Ag2CdSiS4 (Pmn21, No. 31) was studied in LAK, where its calculated Eg (direct) equals 1.843 eV. In experiments on it, the band gap is 2.56 eV (powder, diffuse reflectance).
Ti5Si (R32, No. 155) (at 2.5 GPa) was studied in PET-OMAD-S (machine-learned potential), where its V/N equals 15 Å3/atom.
Cd3Zn3S2Se4 (Pm, No. 6) (+0.8% biaxial strain in the (001) plane) was studied in DFT (PBEsol), where its calculated E_gap equals 0.7 eV.
ordered La3MnIn0.5Ga0.5S7 (P3, No. 143) (spins alternating (0001) planes) was studied in rMS-RPBEl, where its magnetization M equals 0.0 μB per atom.
SnPt2Se6 (C2/m, No. 12) (+1% uniaxial strain along [010]) was studied in DFT-LDA, where its average electron effective mass equals 0.38 m_0.
Within WC, TaAu6Ni (P4/mmm, No. 123) (remark: doubtful: it includes the strain energy of another functional's geometry) is found to have an enthalpy of formation of 0.2 eV per atom.
Hf2Si (I4/mcm, No. 140) was studied in DFT (r2SCAN), where its density of states N(E) averaged over approximately EF ± 0.2 eV equals 0.340 states/eV per atom.
ordered Ti0.75Hf0.25C (Cmmm, No. 65) (-1% biaxial strain in the (001) plane) was studied in PET-OMat-S (machine-learned potential), where its V/N equals 11 Å3/atom.
BaCa3Pt6Cu2 (R3m) was studied in MACE-MPA-0 (machine-learned potential), where its V/N equals 19 Å3/atom.
Within DFT (PBEsol), Rb2MgCdF6 (Fm-3m) is found to have a V/N of 15 Å3/atom.
Within MS0, Ca2AuO2Cl (R-3m, No. 166) (+2% biaxial strain in the (0001) plane, other dimensions held) (remark: doubtful) is found to have an orientationally averaged effective hole mass (harmonic average) of 7.493 m_0.
Within hybrid DFT (HSE06), SnGeS3 (P-31m) (remark: doubtful: it includes the strain energy of another functional's geometry) is found to have an enthalpy of formation of -0.2 eV per atom.